{"compound": "chalcopyrite CuInS2", "space_group": "I-42d", "method": "revPBE+D3", "remark": "without LO-TO splitting", "ω_max(Γ) [1/cm]": 330, "experimental value": "highest zone-centre phonon = 328 cm⁻¹ (infrared spectroscopy)"}
{"compound": "cubic spinel cadmium chromite", "method": "LDA", "remark": "without LO-TO splitting", "ω_max(Γ) [1/cm]": 682, "experimental value": "highest zone-centre phonon = 647 cm⁻¹ (cubic spinel, single crystal, 290 K, Raman scattering)"}
{"compound": "monoclinic Li3NiCoMnO6", "space_group": "C2", "method": "PBEsol, harmonic, on the crystal relaxed again in that", "remark": "without LO-TO splitting", "ω_max(Γ) [1/cm]": 579}
{"compound": "oldhamite (calcium sulfide)", "method": "LAK", "remark": "without LO-TO splitting", "ω_max(Γ) [1/cm]": 227, "experimental value": "highest zone-centre phonon = 229 cm⁻¹ (single crystal, infrared reflection)"}
{"compound": "tetragonal cadmium silicon phosphide", "space_group": "I-42d", "method": "BLYP", "remark": "without LO-TO splitting", "ω_max(Γ) [1/cm]": 426}
{"compound": "monoclinic potassium lead chloride", "space_group": "P2_1/c", "method": "PET-OMAD, harmonic, on a structure that the potential relaxed and DFT didn't", "remark": "it relaxed far from the starting structure; without LO-TO splitting", "ω_max(Γ) [1/cm]": 207}
{"compound": "rock-salt SrO", "space_group": "Fm-3m", "method": "rev-vdW-DF2", "remark": "without LO-TO splitting", "ω_max(Γ) [1/cm]": 211, "experimental value": "highest zone-centre phonon = 224.2 cm⁻¹ (TO mode)"}
{"compound": "chalcopyrite zinc germanium phosphide", "method": "revPBE+D3", "remark": "without LO-TO splitting", "ω_max(Γ) [1/cm]": 405, "experimental value": "highest zone-centre phonon = 399 cm⁻¹ (optical phonon spectroscopy)"}